At the PBE+D3(BJ) level, Ta3MoSe8 [P1] shows a unit-cell edge length a of 3.394 angstrom, a lattice parameter b of 5.878 angstrom and a c lattice constant of 12.62 angstrom. According to r²SCAN, an indium atom occupying a tin lattice site (site 5 of 5) in ordered Sn0.5Ge0.5 [Imm2] (1 in 15) has a unit-cell edge length a of 4.304 angstrom, a lattice parameter b of 4.336 angstrom, a c lattice constant of 30.87 angstrom, an average distance from the dopant site to its 4 nearest neighbors of 2.639 angstrom and a per-atom volume change ΔV/V0 of -0.110 %. At the PBEsol level, ordered W0.75Mo0.25Si2 [Immm] shows a unit-cell edge length a of 4.525 angstrom, a lattice parameter b of 7.817 angstrom, a c lattice constant of 9.050 angstrom, a D_calc of 9.048 g/cc, a ⟨dNN⟩ of 2.592 angstrom and a shortest nearest-neighbor distance of 2.582 angstrom. In experiments on KAu4In6 (P-6m2), a = 8.058 Å (293 K, X-ray diffraction). At the r²SCAN level, KAu4In6 [P-6m2] shows a unit-cell edge length a of 8.213 angstrom and a c lattice constant of 4.392 angstrom. At the PBE level, Hg2Zn3Te2SSe2 [Cm] shows a unit-cell edge length a of 7.381 angstrom, a lattice parameter b of 4.280 angstrom, a c lattice constant of 17.87 angstrom, a D_calc of 6.191 g/cc, a ⟨dNN⟩ of 2.542 angstrom and a mean interatomic distance between sulfur and its 4 nearest neighbouring atoms of 2.494 angstrom. According to PBEsol, In5GaN6 [P3m1] has a unit-cell edge length a of 3.479 angstrom and a c lattice constant of 16.96 angstrom. At the r²SCAN level, a nickel atom occupying a zinc lattice site (site 1 of 4) in ordered Mg0.5Zn0.5O [Cm] (25% Ni) shows a unit-cell edge length a of 21.16 angstrom, a lattice parameter b of 3.305 angstrom, a c lattice constant of 5.593 angstrom, an average distance from the dopant site to its 4 nearest neighbors of 1.969 angstrom and a per-atom volume change ΔV/V0 of -0.294 %. At the PBEsol level, a fluorine atom occupying an oxygen lattice site in nickelous oxide (NiO) [R-3m] (1 in 14) shows a unit-cell edge length a of 2.935 angstrom, a c lattice constant of 7.118 angstrom, an average distance from the dopant site to its 6 nearest neighbors of 2.158 angstrom and a per-atom volume change ΔV/V0 of 1.264 %. According to rev-vdW-DF2, As substituting for Te in MoSeTe [P-6m2] (1 in 8) has a unit-cell edge length a of 3.374 angstrom, a c lattice constant of 13.61 angstrom, an average distance from the dopant site to its 3 nearest neighbors of 2.581 angstrom and a per-atom volume change ΔV/V0 of -1.897 %. At the r²SCAN level, a germanium atom occupying a gallium lattice site (site 7 of 7) in Ga7As3Sb4 [Cm] (14.3% Ge) (remark: doubtful: the k-mesh, or the interpolation on it, may be too coarse) shows a unit-cell edge length a of 18.09 angstrom, a lattice parameter b of 4.338 angstrom, a c lattice constant of 10.19 angstrom, an average distance from the dopant site to its 4 nearest neighbors of 2.556 angstrom and a per-atom volume change ΔV/V0 of 1.827 %. At the PBEsol level, Re substituting for W in WMoGe2Si2 [P4mm] (1 in 4) shows a unit-cell edge length a of 3.246 angstrom, a c lattice constant of 8.015 angstrom, an average distance from the dopant site to its 10 nearest neighbors of 2.661 angstrom and a per-atom volume change ΔV/V0 of -0.349 %. At the PBE+D3(BJ) level, WSTe [P-3m1] (under -2.25% of biaxial strain in the (0001) plane (on the ordered crystal's own axes)) shows a unit-cell edge length a of 3.246 angstrom and a c lattice constant of 13.06 angstrom. At the r²SCAN level, a niobium atom occupying a hafnium lattice site in ordered Hf0.25Zr0.75N [Cmmm] (1 in 4) shows a unit-cell edge length a of 6.467 angstrom, a lattice parameter b of 9.116 angstrom, a c lattice constant of 3.224 angstrom, an average distance from the dopant site to its 6 nearest neighbors of 2.299 angstrom and a per-atom volume change ΔV/V0 of -0.401 %. According to PBE, Si2CGe [P3m1] has a unit-cell edge length a of 3.464 angstrom and a c lattice constant of 17.81 angstrom. According to PBE, Ge substituting for Al (site 1 of 2) in Ga2AlN3 [R3] (1 in 4) has a unit-cell edge length a of 5.557 angstrom, a c lattice constant of 15.71 angstrom, an average distance from the dopant site to its 4 nearest neighbors of 1.950 angstrom and a per-atom volume change ΔV/V0 of 2.518 %. At the PBE level, InAl2N3 [Cmc21] shows a unit-cell edge length a of 9.833 angstrom, a lattice parameter b of 5.654 angstrom and a c lattice constant of 5.248 angstrom. At the PBEsol level, a nanosheet of Si4H shows a unit-cell edge length a of 3.841 angstrom and a separation of the outermost nuclei along the surface normal of 13.16 angstrom. In experiments on FeB (Cmcm), a = 2.951, b = 7.564, c = 2.953 Å (powder, X-ray diffraction, on the paper's own axes). In experiments on FeB (Pnma), the density is 6.75 g/cm³. According to PBEsol, iron monoboride (FeB) [Cmcm] has a unit-cell edge length a of 2.839 angstrom, a lattice parameter b of 7.398 angstrom, a c lattice constant of 2.952 angstrom, a D_calc of 7.141 g/cc, a ⟨dNN⟩ of 1.964 angstrom and a shortest nearest-neighbor distance of 1.817 angstrom. At the PBE level, a tellurium atom occupying a phosphorus lattice site (next to 1 Al and 3 Ga) in GaAl3P2Sb2 [R3m] (25% Te) shows a unit-cell edge length a of 4.217 angstrom, a c lattice constant of 42.05 angstrom, an average distance from the dopant site to its 4 nearest neighbors of 2.765 angstrom and a per-atom volume change ΔV/V0 of 6.383 %. At the PBE level, barium aluminum niobate (Ba2AlNbO6) [P4/mmm] shows a unit-cell edge length a of 4.042 angstrom and a c lattice constant of 8.093 angstrom. At the r²SCAN level, BaReO3 [Pm-3m] shows a unit-cell edge length a of 4.033 angstrom. At the PBE level, a sheet of CuBr2 shows a unit-cell edge length a of 3.453 angstrom, a lattice parameter b of 8.251 angstrom and a separation of the outermost nuclei along the surface normal of 3.002 angstrom. At the PBE level, Zn substituting for Si (next to 2 Si, 4 Ti and 3 Zr) in ZrTiSi2 [P21/m] (under +1% of biaxial strain in the (100) plane (on the ordered crystal's own axes), 6.25% Zn) shows a unit-cell edge length a of 5.175 angstrom, a lattice parameter b of 3.761 angstrom, a c lattice constant of 6.879 angstrom, an average distance from the dopant site to its 9 nearest neighbors of 2.710 angstrom and a per-atom volume change ΔV/V0 of 0.369 %. According to r²SCAN, Sb substituting for Pt in a sheet of PtSe2 (1 in 12) has a unit-cell edge length a of 3.709 angstrom, a separation of the outermost nuclei along the surface normal of 2.875 angstrom, an average distance from the dopant site to its 6 nearest neighbors of 2.727 angstrom and a per-atom area change ΔA/A0 of 0.285 %. In the lab, ZrNi (Cmcm) shows a = 3.262, b = 9.972, c = 4.103 Å (orthorhombic Cmcm, 300 K, powder XRD, on the paper's own axes). At the PBEsol level, B33 ZrNi [Cmcm] shows a unit-cell edge length a of 3.259 angstrom, a lattice parameter b of 9.867 angstrom and a c lattice constant of 4.020 angstrom. Experimentally, GeO2 (P3221) has a = 4.987, c = 5.652 Å (α-quartz type, 299 K) and a density of 4.28 g/cm³ (hexagonal quartz-like). At the PBEsol level, alpha-quartz germanium(IV) oxide [P3221] shows a unit-cell edge length a of 4.988 angstrom, a c lattice constant of 5.692 angstrom and a D_calc of 4.250 g/cc. At the PBEsol level, Li2Sr [Fd-3m] shows a unit-cell edge length a of 9.100 angstrom. According to PBEsol, LaPtSb [F-43m] has a unit-cell edge length a of 6.765 angstrom, a D_calc of 9.776 g/cc, a ⟨dNN⟩ of 2.929 angstrom and a mean interatomic distance between antimony and its 4 nearest neighbouring atoms of 2.929 angstrom. At the rev-vdW-DF2 level, Ge2SbAsTe5 [P3m1] shows a unit-cell edge length a of 4.212 angstrom and a c lattice constant of 16.89 angstrom. In the lab, LaCo2P2 (I4/mmm) shows a = 3.814, c = 11.041 Å (tetragonal layered ThCr2Si2-type, powder, diffraction). According to PBEsol, ThCr2Si2-type LaCo2P2 [I4/mmm] has a unit-cell edge length a of 3.727 angstrom and a c lattice constant of 11.07 angstrom. At the r²SCAN+D3(BJ) level, a tin atom occupying a gallium lattice site (site 2 of 4) in ordered In0.5Ga0.5Se [P3m1] (8.33% Sn) shows a unit-cell edge length a of 3.907 angstrom, a c lattice constant of 33.09 angstrom, an average distance from the dopant site to its 4 nearest neighbors of 2.731 angstrom and a per-atom volume change ΔV/V0 of 1.312 %. Measurements on Re (hex, P63/mmc) find a density of 21 g/cm³. According to PBE, rhenium (Re) [P63/mmc] has a unit-cell edge length a of 2.775 angstrom, a c lattice constant of 8.952 angstrom, a D_calc of 20.71 g/cc, a ⟨dNN⟩ of 2.752 angstrom and a shortest nearest-neighbor distance of 2.752 angstrom.